Computed values

wurtzite MgSe by PET-OMAD-S (machine-learned potential) → atomic volume 26.1 A^3/atom
TiMoN2 (space group P3m1, trigonal) by WC (remark: doubtful: the average over energy may be far from the value at the Fermi level itself, and can even change the other way) → density of states N(E) averaged over approximately E_F ± 0.4 eV 0.495 states/eV per atom
orthorhombic LaInO3 by GGA-PBEsol → atomic volume 13.9 A^3/atom [experiment: volume = 13.97 Å³/atom (295 K, diffraction)]
zinc-blende GaAs, (110) surface plane, film 4.1 angstroms in thickness by GGA-PBE → EA 3.74 eV [experiment: electron affinity = 4.07 eV (single crystal, (110) face, photoelectric threshold minus gap)]
Ta5As4 (space group I4/m, tetragonal), (110) surface plane, film 6.9 angstroms in thickness by PET-OMat-S (machine-learned potential) → surface energy per unit area 0.88 J m-2
GdBi2O4I (space group P4/mmm, tetragonal), Cd on the Gd site (CdGd), 1 in every 4 substituted by GGA-PBEsol → unit-cell parameter a 3.910 Å, c-axis lattice parameter 9.542 Å, doped-site bond distance d_avg, averaged over the 8 nearest neighbours 2.426 Å, relative variation of the volume per atom -0.006 %
TiNbC2 (space group R-3m, rhombohedral), (11-20) surface plane, film 6.2 angstroms in thickness by GGA-PBEsol → WF 3.97 eV
Ni3Sn4 (space group C2/m, monoclinic), (110) surface plane, film 3.8 angstroms in thickness by DFT-LDA → theoretical band gap 0.00 eV [experiment: bulk Ni3Sn4 (C2/m): band gap = 0 eV (metallic, no gap)]
Te (space group C2), neutral O interstitial, under -2% of biaxial strain in the (11-20) plane, 24-atom cell, from the pure elements by MACE-MPA-0+D3(BJ) (machine-learned potential) → defect formation enthalpy ΔH_f -0.62 eV
ZnGeN2 (space group R3m, rhombohedral) by GGA-PBEsol → unit-cell parameter a 3.183 Å, c-axis lattice parameter 15.76 Å
CrB-type NbB (space group Cmcm), (001) surface, 4.8 Å film by GGA-PBEsol (remark: doubtful: it includes the strain energy of another functional's geometry) → surface energy per unit area 3.60 J m-2
HgMg3S2Te2 (space group P3m1, trigonal), (11-20) surface plane, film 6.5 angstroms in thickness by GGA-PBEsol → average distance from each atom to its closest neighbor 2.506 Å, film thickness t from the outermost nuclear positions 5.136 Å, shortest interatomic distance 2.364 Å